Calculated properties

Task: estimate the DFT-r2SCAN result for S substituting for Se (next to 4 In) in CaMnIn4Se8 [R3m] (1 in 16).
Answer: unit-cell parameter a 8.150 Å, c 19.68 Å, average of the 4 shortest interatomic distances from the doping site 2.742 Å and volumetric strain based on volume per atom -0.906 %

Task: estimate the DFT-r2SCAN result for trigonal BiK₃As₆Se₁₂ [P3̄].
Answer: unit-cell parameter a 9.842 Å and c 7.891 Å
Experiment gives it a = 9.748, c = 7.652 Å (single crystal).

Q: What does DFT-r2SCAN give for a substitutional Hf impurity at the La site in orthorhombic TaLaO₄ (1 in 4)?
A: The unit-cell parameter a is 3.837 Å, the lattice parameter b is 14.97 Å, the c is 5.511 Å, the average of the 9 shortest interatomic distances from the doping site is 2.522 Å and the volumetric strain based on volume per atom is -3.669 %.

Q: What does DFT-r2SCAN give for a substitutional Zn impurity at the Al site in rhombohedral AlCoIrTa [R3m] (1 in 8)?
A: The unit-cell parameter a is 4.323 Å, the c is 10.60 Å, the average of the 8 shortest interatomic distances from the doping site is 2.669 Å and the volumetric strain based on volume per atom is -0.105 %.